At the rSCAN level, orthorhombic PtMn2 (Immm) (remark: not the ground state) shows a net spin moment of 2.86 μB/atom.

At the SevenNet-0 (machine-learned potential) level, a 2D form of CdI2 (cadmium(II) iodide) (+3% biaxial strain in its plane) (remark: without LO-TO splitting) shows a maximum zone-center phonon frequency (no LO-TO splitting) of 109 cm⁻¹.

According to GGA-PBEsol, hexagonal Pd4Bi3Sb (P-6m2) has a DOS within ~0.2 eV of EF of 0.497 states/eV per atom.

According to GGA-PBE, tetragonal Co2GeSi (P4/mmm) has a DOS within ~0.2 eV of EF of 0.535 states/eV per atom, a ⟨vF⟩ of 3.914 10⁵ m/s, a near-EF spin polarization of -5.74 % and a maximum local spin moment of 0.434 Bohr magnetons.

According to GGA-PBEsol, trigonal Ag2CuIn (P3m1) (+1.5% biaxial strain in the (0001) plane) has an E(ε) − E(0) of 2.726 meV/atom and a direction-averaged in-plane stress σip (positive for tension) of 1.883 GPa.

At the LDA (VWN) level, hexagonal BN (boron nitride) (P-6m2) shows a calculated energy gap of 4.16 eV. When it is measured, the optical gap is 6.04 eV (deep-UV cryogenic micro-photoluminescence of the exciton).

At the GGA-PBEsol level, hexagonal ScInO3 (P63/mmc) (at 6 GPa) shows a cell length a of 3.450 Å, a lattice constant c of 12.01 Å, a volumetric mass density of 5.574 g/cm3, a mean distance to the closest neighbouring atom of 2.079 Å, a d_min(O–first shell) of 1.992 Å and a maximum distance from O to its first-shell neighbors of 2.180 Å.

According to GGA-PBEsol, orthorhombic AgCu2Sn (Amm2) has a DOS within ~0.2 eV of EF of 0.261 states/eV per atom.

According to GGA-PBE, rhombohedral AuScSTe (R3m) (remark: doubtful) has a DOS within ~0.2 eV of EF of 0.046 states/eV per atom.

At the GGA-PBE level, orthorhombic NdCoB2 (Pmn21) shows a DOS within ~0.2 eV of EF of 1.403 states/eV per atom, a near-EF spin polarization of 67.83 % and a maximum local spin moment of 3.180 Bohr magnetons.

According to HSE06@PBE, monoclinic aluminium niobate (+1% uniaxial strain along [100], other dimensions held) has a calculated energy gap of 5.64 eV.

According to r²SCAN, cubic KRbInLiCl6 (F-43m) has a volume of 25.8 Å³/atom.